Simulation summary

- SnSiO4 (space group Cmmm), +1.6% uniaxial strain along [100], other dimensions held: GGA-PBEsol calculated bandgap energy 1.85 eV
- WMoO6, two-dimensional (2D) nanosheet, -1.5% biaxial strain in its plane: RPBE calculated bandgap energy 0.00 eV
- SnO, two-dimensional (2D) nanosheet, +1% biaxial strain in its plane: HSE calculated bandgap energy 3.22 eV
- CsCl-type CsBr (space group Pm-3m), at 6 GPa: GW (G0W0@LDA) calculated bandgap energy 6.60 eV [expt.: CsBr (Pm-3m) at ambient pressure: band gap = 7.3 eV]
- YAgOSe (space group R3m), on the lattice of YAgOTe: GGA-PBEsol calculated bandgap energy 0.00 eV
- HgZn4Te5 (space group I-4): HSE06@PBE calculated bandgap energy 1.58 eV
- Ga2NAs (space group Cm): WC calculated bandgap energy 0.00 eV
- Sn4S3Se5 (space group Cm), -1% biaxial strain in the (100) plane: r2SCAN+D3(BJ)-ATM calculated bandgap energy 0.91 eV
- CdGeO2 (space group Pnma): HSE06@PBE calculated bandgap energy 2.60 eV
- Ge2Bi3SbTe8, two-dimensional (2D) nanosheet: GGA-PBEsol calculated bandgap energy 0.86 eV
- WSe2, sheet, +1% biaxial strain in its plane: HSE06@PBE calculated bandgap energy 1.91 eV
- SnSiSe2F2 (space group Pmn21), on the lattice of SnSiS2F2: DFT-LDA calculated bandgap energy 0.47 eV
- PtNi3Ge2Si2 (space group Pm), -1.5% biaxial strain in the (001) plane, other dimensions held: GGA-PBE calculated bandgap energy 0.00 eV
- NiPSe3 (space group R3), -0.75% biaxial strain in the (0001) plane: r2SCAN+rVV10 calculated bandgap energy 1.22 eV [expt.: unstrained NiPSe3 (C2/m): optical gap = 1.2 eV]
- GeS, sheet: GGA-PBEsol calculated bandgap energy 1.66 eV
- chalcopyrite CuGaSe2 (space group I-42d): HSE calculated bandgap energy 1.12 eV [expt.: band gap = 1.68 eV (chalcopyrite, 300 K)]
- Cu2ZnSnS4 (space group I-42m), +2.4% biaxial strain in the (100) plane: GGA-PBE calculated bandgap energy 0.00 eV
- SiC (space group I212121): GGA-PBEsol calculated bandgap energy 0.00 eV [expt.: SiC (6H, P63mc): band gap = 3.0 eV (300 K)]
- rock salt CaS, at 1 GPa: HSE06@PBE calculated bandgap energy 3.56 eV [expt.: CaS (Fm-3m) at ambient pressure: band gap = 4.4 eV (indirect)]
- Fe2CoNiB2 (space group Fmm2), +1.5% biaxial strain in the (001) plane: DFT-LDA calculated bandgap energy 0.00 eV
- CrMnSi2 (space group Pmn21): DFT-LDA calculated bandgap energy 0.00 eV
- LaLuAl2O6 (space group Pmma): PBE0@PBE calculated bandgap energy 6.76 eV
- rock-salt PbSe (space group Fm-3m): GW (G0W0@PBE) calculated bandgap energy 0.67 eV [expt.: band gap = 0.28 eV (cubic, 298 K)]
- GeSi3 (space group P21/m): GW (G0W0@PBE) calculated bandgap energy 0.78 eV